First-principles data

Formula, Symmetry, experiment, Method, Remark, Calculated VBM–CBM gap [eV]
Sr2C2S, R-3m, -, DFT-HSE06, -, 3.8
tellurium, R-3m, Te (helical chains): band gap = 0.33 eV, r2SCAN+D4, -, 0.0
erbium manganese oxide (ErMn7O12), Im-3, -, r2SCAN+U, 4f levels left out, 0.0
β-lithium phosphate, Pmn2_1, "Li3PO4 (γ, Pnma): band gap = 8.0 eV (single crystal)", DFT-HSE06, -, 8.0
silicon tetrafluoride, I-43m, -, DFT-HSE06, -, 10.3
strontium niobium tungsten oxide (SrNbWO6), Amm2, -, DFT-r2SCAN, -, 0.0
CaCu3MnTc3O12, R-3, -, r2SCAN+U+rVV10, -, 0.0
BaNi2SiO6, P-6c2, -, r2SCAN+U, -, 1.3
aluminum tantalum niobium oxide (Al4TaNb3O16), P2, -, DFT-HSE06, -, 4.8
yttrium beryllium zirconium oxide (Y2Be2ZrO7), C2/c, -, DFT-HSE06, -, 4.8
Fe2(O2)(P2O7), C2/c, -, r2SCAN+U, -, 2.6
Bi2Ga4O8(O2), P2_1/c, -, HSE06+D3, -, 4.1
Mg2TiNbO5N, P1, -, DFT-HSE06, -, 4.1
K2Se2O7, C2, -, DFT-HSE06, -, 5.3
Ba8CeSnIr4O24, R-3m, -, DFT-r2SCAN, -, 0.9
titanium iron silicide (Ti2Fe3Si), P6_3/mmc, -, DFT-r2SCAN, -, 0.0
Na5ReO6, C2/m, -, r2SCANh, -, 3.6
magnesium scandium sulfide, C2/m, "MgSc2S4 (Fd-3m): band gap = 3.0 eV (powder, 300 K, optical)", DFT-r2SCAN, -, 1.9
NbTe2, P63/mmc, "NbTe2 (C2/m): band gap = 0 eV (a metal, no gap)", DFT-HSE06, -, 0.0
nickel palladium telluride (Ni2Pd6Te), C2/m, -, DFT-PBEsol, -, 0.0
Hf2N2Se, Immm, -, QSGW, -, 3.8
CaRu2O5, P21/c, -, DFT-r2SCAN, -, 0.0
Na4MgIn2TiSe2S6, C2/m, -, GW (G₀W₀@r2SCAN), -, 2.0
barium calcium germanide (BaCaGe), P6_3/mmc, -, DFT-r2SCAN, -, 0.0